Na3Bi in Fm-3m, (110) surface, 13.4 Å film; DFT (PBEsol); average nearest-neighbor distance ⟨d<sub>NN</sub>⟩ 3.202 Å; film thickness t from the outermost nuclear positions 11.29 Å; closest atom–atom distance 3.122 Å
(110) zinc-blende indium phosphide surface, 16.8 Å thick; DFT (PBE); CBM depth below vacuum 4.29 eV [expt.: electron affinity 4.4 eV ((110) face, derived from the photoelectric threshold)]
(11-20) ordered Ga<sub>0.5</sub>Al<sub>0.5</sub>N surface in P3m1, 9.4 Å thick; PBE+D3 (remark: doubtful: it includes the strain energy of another functional's geometry); E<sub>surf</sub> 2.26 J m⁻²
Zr3Ag4Ge2 in P31m, neutral Ge vacancy, 27-atom cell; DFT (PBE); average outward breathing displacement of the defect's nearest neighbours -0.072 Å; maximum displacement of a host atom from its unrelaxed position 0.419 Å
AsNbS<sub>4</sub> in Cm; PBE+D3(BJ); average layer-to-layer distance 5.881 Å
Al<sub>6</sub>AsP<sub>2</sub>Sb<sub>3</sub> in P31m; DFT (PBE); shear modulus (VRH average) 33.94 GPa; VRH-averaged elastic modulus E 85.54 GPa; frequency of the highest optical mode at Γ in the computed cell 395.6 cm-1; alloy formation enthalpy from the P3m1 parent compounds Al<sub>2</sub>AsSb and Al<sub>2</sub>PSb -1.081 meV atom⁻¹
low quartz (silica), (0001)-oriented surface, 7.3 Å thick; PBE+D3(BJ); VBM depth below vacuum 8.55 eV [expt.: SiO2 (amorphous): ionisation energy 9.4 eV]
AlAgSeTe in I2<sub>1</sub>2<sub>1</sub>2<sub>1</sub>, neutral vacancy on the silver sublattice, 32-atom host supercell, chemical potentials taken from the elemental phases; DFT (PBEsol); formation energy E<sub>f</sub> 0.70 eV
(010) Hf<sub>2</sub>MgO<sub>5</sub> surface in Cmcm, 10.4 Å thick; PW91 (remark: doubtful: it includes the strain energy of another functional's geometry); E<sub>surf</sub> 1.85 J m⁻²
CuCrS<sub>2</sub> (copper chromium disulfide) in R3m; MACE-MPA-0 (machine-learned potential); mean atomic volume 16.7 Å3/atom [expt.: volume 16.20 Å³/atom (4 K, diffraction)]
BiSbS<sub>3</sub>, silicon atom occupying a bismuth lattice site in a sheet, site fraction 1/4; DFT (PBE) (remark: doubtful: the moment doesn't fit the electron count, so bands are partly filled on this k-mesh); net spin magnetic moment per cell 0.555 μ_B; maximum atom-resolved spin moment 0.047 μ_B
(10-10) Sn<sub>2</sub>AuPd surface in P-3m1, 3.7 Å thick; r2SCAN meta-GGA; E<sub>vac</sub> − E<sub>F</sub> 4.41 eV